First-principles data

formula	symmetry	system	measured	theory	remark	result
hexagonal Co6SiGe2	P-62m, #189	substitutional As on the Ge site (AsGe), substituted fraction x = 1/6	-	PBEsol+DMFT	-	maximum dynamically screened moment of a d shell in the paramagnetic state 0.517 μ_B; instantaneous d-shell moment (maximum over sites) 1.474 μ_B
trigonal Na2ThP2 (sodium thorium phosphide)	P-3m1, #164	-	-	r²SCAN-L	doubtful	direction-averaged hole mass mh (harmonic mean) 1.242 m₀
hexagonal In2TaNbN4 (indium tantalum niobium nitride)	P-6m2, #187	-	-	PET-OMAD-S (machine-learned potential)	-	elastic stiffness coefficient c44 131.7 GPa; Poisson's ratio (Hill) 0.262
VMn3Te8 (vanadium manganese telluride)	-	ultrathin sheet	-	HISS	doubtful: the moment doesn't fit the electron count, so bands are partly filled on this k-mesh	maximum atom-resolved spin moment 4.110 μ_B
orthorhombic Sc6Ag5Bi intermetallic	Immm, #71	neutral vacant Ag site (VAg) (site 3 of 3), relative to the pure elements, supercell of 24 atoms	-	OFR2	doubtful: it includes the strain energy of another functional's geometry	defect formation enthalpy ΔHf 1.32 eV
CsTeSe3	P21/c	(001) surface, 19.6 Å film	-	v2-sregTM	-	electron affinity 3.06 eV
HgZn2S2Te	P3m1	Sb substituting for Te (next to 4 Zn), 1 in 8	-	DFT (LDA)	-	calculated energy gap between occupied and unoccupied states 0.000 eV
orthorhombic AgInPtO4 (silver indium platinum oxide)	Imma, #74	substitutional Ga on the In site (GaIn), substituted fraction x = 1/4	-	r²SCAN+rVV10	-	calculated largest energy gap near the Fermi level 0.925 eV; calculated energy gap between occupied and unoccupied states 0.925 eV
rhombohedral Ge3C	R-3m, #166	-	-	DFT-r2SCAN	-	lattice constant a 3.641 angstrom; unit-cell parameter c 36.13 angstrom; mass per unit volume 5.522 g/cc; average nearest-neighbour interatomic distance 2.124 angstrom; separation of the closest pair of atoms 1.990 angstrom
tetragonal BaMgGe (barium magnesium germanide)	P4/nmm, #129	-	volume 28.42 Å³/atom (diffraction)	optB88-vdW	-	cell volume per atom 28.9 A^3/atom
orthorhombic VW3 intermetallic	Immm, #71	-	-	DFT-PBEsol	-	shear modulus (VRH average) 129.2 GPa; Young's modulus (Voigt–Reuss–Hill average) 338.2 GPa; Poisson's ratio (Hill) 0.309; longitudinal sound velocity vl (polycrystalline) 5.289 km s⁻¹; transverse elastic wave velocity in the polycrystal 2.783 km s⁻¹; Debye temperature ΘD from the average sound velocity 375.7 K
RuFeCoGa	F-43m	-	-	DFT (LDA)	doubtful: it includes the strain energy of another functional's geometry	ΔEf -0.10 eV atom⁻¹